DFT results

Sr2ZnO2Br2 (space group C2/m) / r²SCAN (remark: without LO-TO splitting) / top optical phonon 696 cm⁻¹
ZnCu6Pt (space group P4/mmm, tetragonal) / MACE-MPA-0 (machine-learned potential) (remark: without LO-TO splitting) / top optical phonon 221 cm⁻¹
alpha-quartz silicon dioxide (space group P3_221, trigonal) / GGA-PBEsol (remark: without LO-TO splitting) / top optical phonon 1134 cm⁻¹ [lab value: highest zone-centre phonon = 1157 cm⁻¹ (1.5 K, infrared reflectivity fit)]
indium(III) phosphate (InPO4) (space group I4_1/amd, tetragonal) / r²SCAN (remark: without LO-TO splitting) / top optical phonon 1048 cm⁻¹
InPtSi (space group F-43m, cubic) / PET-MAD-S 1.6 (machine-learned potential) (remark: without LO-TO splitting) / top optical phonon 195 cm⁻¹
Au8SeF6 (space group R-3), on the lattice of Au8SF6 / GGA-PBEsol (remark: without LO-TO splitting) / top optical phonon 355 cm⁻¹
Pb3HgSe3Te (space group R3m, rhombohedral), at 6 GPa / GGA-PBEsol (remark: without LO-TO splitting) / top optical phonon 158 cm⁻¹
IrMo3 (space group Pm-3n, cubic), +1% uniaxial strain along [111] / HSE12 (remark: without LO-TO splitting) / top optical phonon 227 cm⁻¹
cubic MnZrF6 (space group Fm-3m), +1% biaxial strain in the (001) plane, other dimensions held / GGA-PBEsol (remark: without LO-TO splitting) / top optical phonon 613 cm⁻¹
ordered In0.8Ga0.2As (space group I-4, tetragonal) / MACE-MPA-0 (machine-learned potential) (remark: without LO-TO splitting) / top optical phonon 229 cm⁻¹ [lab value: In0.8Ga0.2As (alloy, F-43m): highest zone-centre phonon = 250 cm⁻¹ (far-infrared reflectivity)]
Al6RhRu5 (space group P4/mmm, tetragonal) / PET-OMat-S (machine-learned potential) (remark: without LO-TO splitting) / top optical phonon 349 cm⁻¹
AlNaTe2 (space group I-42d, tetragonal) / r²SCAN (remark: without LO-TO splitting) / top optical phonon 330 cm⁻¹
AuH4WNS4 (space group I-4, tetragonal) / r2SCAN+D3(BJ) (remark: without LO-TO splitting) / top optical phonon 3380 cm⁻¹
rhombohedral bismuth (space group R-3m, rhombohedral), +0.8% biaxial strain in the (11-20) plane / GGA-PBEsol (remark: without LO-TO splitting) / top optical phonon 98 cm⁻¹ [lab value: unstrained Bi (rhombohedral (A7), R-3m): highest zone-centre phonon = 98 cm⁻¹ (Raman)]
ZnCdSi2As4 (space group I-4, tetragonal), +1% biaxial strain in the (100) plane / HSE (remark: without LO-TO splitting) / top optical phonon 395 cm⁻¹
ordered CdS0.25Se0.75 (space group Pmn2_1, orthorhombic), at 3 GPa / HSE (remark: without LO-TO splitting) / top optical phonon 287 cm⁻¹
kesterite-type SnCu2MgSe4, +3% shear strain between [110] and [001] / r²SCAN (remark: without LO-TO splitting) / top optical phonon 285 cm⁻¹
spinel cadmium aluminate, +3% shear strain between [110] and [001] / GGA-PBEsol (remark: without LO-TO splitting) / top optical phonon 760 cm⁻¹
nickel monosilicide (NiSi) (space group Pmmn, orthorhombic) / rev-vdW-DF2 (remark: without LO-TO splitting) / top optical phonon 405 cm⁻¹ [lab value: NiSi (Pnma): highest zone-centre phonon = 398 cm⁻¹ (film, Raman scattering at room temperature)]
LiLaSTe (space group R-3m, rhombohedral), +1.5% biaxial strain in the (10-10) plane, other dimensions held / HSE (remark: without LO-TO splitting) / top optical phonon 300 cm⁻¹
In2Ga3P3As2 (space group R3m), +1% biaxial strain in the (11-20) plane / GGA-PBEsol (remark: without LO-TO splitting) / top optical phonon 353 cm⁻¹
ZnBe3Se4 (space group P-43m, cubic), at 7.5 GPa / GGA-PBEsol (remark: without LO-TO splitting) / top optical phonon 608 cm⁻¹
Y2RbCsSe4 (space group P-6m2, hexagonal) / PET-OMAD-S (machine-learned potential) (remark: without LO-TO splitting) / top optical phonon 229 cm⁻¹
AuTi2 (space group I4/mmm, tetragonal) / GGA-PBEsol (remark: without LO-TO splitting) / top optical phonon 308 cm⁻¹